{"compound": "Ta₂Zr", "space_group": "Fd-3m", "method": "rMS-RPBEl", "density of states N(E) averaged over approximately EF ± 0.2 eV [states/eV per atom]": 2.067}
{"compound": "SnPbSSe", "space_group": "Cm", "method": "r²SCAN+rVV10+SOC", "ΔE_mix vs. C2/m Pb₂SSe and C2/m Sn₂SSe [meV atom⁻¹]": -2.914}
{"compound": "AuRb₂Cs₂Br₃", "space_group": "Cmmm", "method": "HSE06", "theoretical band gap [eV]": 4.00}
{"compound": "Mg₃BaTe₄", "space_group": "P4/mmm", "method": "MACE-MPA-0 (machine-learned potential)", "remark": "without LO-TO splitting", "highest phonon wavenumber at q = 0 (without LO–TO splitting) [cm-1]": 268}
{"compound": "rock-salt tin antimonide", "space_group": "Fm-3m", "method": "HSE06", "remark": "without LO-TO splitting", "highest phonon wavenumber at q = 0 (without LO–TO splitting) [cm-1]": 67}
{"compound": "KCO3", "space_group": "R-3c", "method": "r²SCAN", "mean atomic volume [Å3/atom]": 17.5, "measured": "KCO3 (P21/c): volume 14.96 Å³/atom (diffraction)"}
{"compound": "Au₂RhSc", "space_group": "P4/mmm", "method": "HSE06", "min. optical phonon freq. at Γ (imag. as negative) [cm-1]": 93.99}
{"compound": "TaP", "space_group": "I41md", "system": "-0.8% uniaxial strain along [110]", "method": "PBEsol", "min. optical phonon freq. at Γ (imag. as negative) [cm-1]": 144.3}
{"compound": "NaCs₂P", "space_group": "P6₃/mmc", "method": "LDA", "remark": "doubtful: it relaxed to a cell whose proportions differ from the given one's by over 8%", "CBM effective mass [mₑ]": 0.18}
{"compound": "PbCoFe₂", "space_group": "F-43m", "method": "AM05", "net magnetic moment μ [μB per atom]": 1.41}
{"compound": "MoTiSi", "space_group": "Ima2", "method": "vdW-DF3-opt1", "density of states N(E) averaged over approximately EF ± 0.4 eV [states/eV per atom]": 0.786, "ΔE_mix vs. I4/mcm Ti₂Si and I4/mcm Mo₂Si [meV atom⁻¹]": -59.80}
{"compound": "SrGeF₆ (strontium hexafluorogermanate)", "space_group": "Fm-3m", "system": "+2.4% biaxial (111) strain at constant perpendicular cell length", "method": "r²SCAN+SOC", "E(ε) − E(0) [meV atom⁻¹]": 7.172, "average in-plane stress (tensile positive) [GPa]": 2.430}